formula & symmetry & theory & result & expt. \\
\hline
Mg$_2$Pd$_4$Sc$_3$ & P$\bar{3}$m1, no. 164 & DFT (r2SCAN) & spectral reflectance R(λ) at 450 nm 41 %; spectral reflectance R(λ) at 550 nm 43 %; spectral reflectance R(λ) at 633 nm 55 %; spectral reflectance R(λ) at 650 nm 57 % & - \\
beta-tin & - & DFT (r2SCAN) & bulk modulus B 54 GPa & bulk modulus 58.2 GPa (β, 293 K) \\
C$_2$Ca$_2$Rh & P$\bar{3}$m1, no. 164 & DFT (r2SCAN) & shear modulus μ 29.7 GPa; Young's modulus of elasticity 79.0 GPa; Poisson ratio 0.33; mass per unit volume 3.77 g cm⁻³; bulk modulus −V(∂P/∂V) 68.2 GPa; universal elastic anisotropy (A$_U$) 6.8 & - \\
Cs$_2$DyS$_4$Tb & P$\bar{3}$m1, no. 164 & r2SCAN+rVV10 & average volume per atom 28.6 Å3/atom & - \\
AlIrU & P$\bar{6}$2m, no. 189 & DFT (r2SCAN) & average Bader volume per U atom 19.8 Å3; average Bader volume per Ir atom 28.8 Å3; average Bader volume per Al atom 8.3 Å3 & - \\
Cu$_8$In$_3$Y & R3m, no. 160 & DFT (r2SCAN) & imaginary part of the interband dielectric function at 0.5 eV 91; imaginary part of the interband dielectric function at 0.75 eV 68; imaginary part of the interband dielectric function at 1 eV 63; imaginary part of the interband dielectric function at 1.25 eV 49; imaginary part of the interband dielectric function at 1.5 eV 46; imaginary part of the interband dielectric function at 2 eV 25 & - \\
MgSi$_2$Y$_2$ & P4/mbm, no. 127 & DFT (r2SCAN) & imaginary part of the interband dielectric function at 3 eV 13; imaginary part of the interband dielectric function at 5 eV 9.0 & - \\
Na$_2$S$_4$SnSr & R3c, no. 161 & DFT (r2SCAN) & calculated min. direct gap 2.80 eV; calculated band gap in the presence of spin-orbit coupling 2.77 eV & band gap 3.12 eV (powder, optical absorption edge) \\